First-principles data

| Crystal | Space group | System | expt. | Theory | Remark | top zone-centre optical mode [cm^-1] |
|---|---|---|---|---|---|---|
| Mo5 Ta2 Ti1 | I4/mmm | - | - | EAM (force field) | without LO-TO splitting | 297 |
| MgCd3S2Se2 | R3m | - | - | PBEsol | without LO-TO splitting | 312 |
| Ba2Sr2Ca4Si3Ge | I4mm | - | - | PBEsol | without LO-TO splitting | 243 |
| Ga5InN6 | P3m1 | - | - | PBEsol | without LO-TO splitting | 721 |
| Na4RaP2 | R-3m | - | - | r2SCAN | without LO-TO splitting | 242 |
| Ir1 Na1 Te2 | P6_3/mmc | +1.5% (0001) biaxial strain, out-of-plane dimension fixed | - | HSE06 | without LO-TO splitting | 182 |
| TlSiP | R3m | - | - | PBEsol | without LO-TO splitting | 457 |
| K2TaBiO6 | Fm-3m | - | - | HSE06 | without LO-TO splitting | 859 |
| Cu2 S3 Sn1 | Imm2 | (001) plane strained biaxially by +1% | - | PBEsol | without LO-TO splitting | 337 |
| Cd1 Mg1 S7 Zn5 | R3m | - | - | PBEsol | without LO-TO splitting | 402 |
| ZnTe | P6422 | +2.25% uniaxial strain along [0001], other dimensions held | unstrained ZnTe (F-43m): highest zone-centre phonon 176.8 cm⁻¹ (inelastic neutron scattering at room temperature) | r2SCAN | without LO-TO splitting | 179 |
| A15 V3Ga | Pm-3n | (001) plane strained biaxially by +3% | - | optPBE-vdW | without LO-TO splitting | 256 |